Calculated properties

Formula  Space group  System  Functional  Remark  Result  expt.
MnVNP  Cc  -  rev-vdW-DF2  -  calculated VBM–CBM gap 0.00 eV  -
Fe3Pt3Pd2Ni4  Pmm2  +1.12% shear, axes [010] and [100]  GGA-PBE  -  mean density of states in a window of roughly ±0.4 eV centred on E_F 0.972 states/eV per atom; spin polarization P close to the Fermi level -52.07 %; highest spin magnetic moment among all atomic sites 3.154 Bohr magnetons; total energy per atom referenced to zero strain 0.580 meV/atom; shearing stress 1.247 GPa  -
CeMg  Pm-3m  -  MS2  doubtful  mean density of states in a window of roughly ±0.2 eV centred on E_F 1.554 states/eV per atom  -
W2CSi  R-3m  -  GGA-PBEsol  -  formation enthalpy 0.04 eV atom⁻¹  -
antifluorite Mg2Ge  Fm-3m  -  GGA-PBEsol  -  polycrystalline shear modulus in the Voigt-Reuss-Hill approximation 43.61 GPa; aggregate Young's modulus Y (VRH) 102.7 GPa; elastic constant C11 112.2 GPa; elastic constant C12 23.53 GPa; elastic constant C44 43.13 GPa; Poisson's ratio from the Hill-averaged bulk and shear moduli 0.178  shear modulus = 46.8 GPa (Voigt average from measured stiffnesses), C11 = 117.9 GPa (sound velocities), C12 = 23 GPa (single crystal, 298 K, adiabatic), C44 = 46.5 GPa
In4TeSeS2  P3m1  -  PET-MAD-S 1.6+D3(BJ) (machine-learned potential)  without LO-TO splitting  highest-frequency Γ mode without LO–TO splitting 279 cm⁻¹  -
ordered InP0.2As0.8  R3m  -  PBE+D3(BJ)  -  incompressibility 58 GPa  -
Hg2ZnTe3  C2  -  SevenNet-0+D3(BJ) (machine-learned potential)  doubtful: it relaxed to a cell whose proportions differ from the given one's by over 8%  lowest zone-centre optic mode frequency (negative when imaginary) 12.79 cm⁻¹  -